Simulation summary

* NaBiZnO4 in Pc: r²SCAN density ρ 6.00 g/cm^3, atomisation energy per atom 3.56 eV atom⁻¹
* Cs4AuSbCl10 in I4/mmm: r2SCAN+rVV10 ΔHf -1.62 eV atom⁻¹
* barium trisulfide in P-42_1m: DD-r2SCANH with spin-orbit coupling calculated band gap 2.93 eV [experiment: BaS3 (P-421m): band gap = 2.51 eV (nanostructure, diffuse reflectance)]
* Ac2NiMnO6 in P4/mmm: r2SCAN+U maximum local magnetic moment 3.03 Bohr magnetons, saturation magnetization 0.48 T, spin polarization ratio at the Fermi energy (absolute value) 100 %, ferromagnetic stabilization energy relative to the lowest competing magnetic order 27 meV per magnetic atom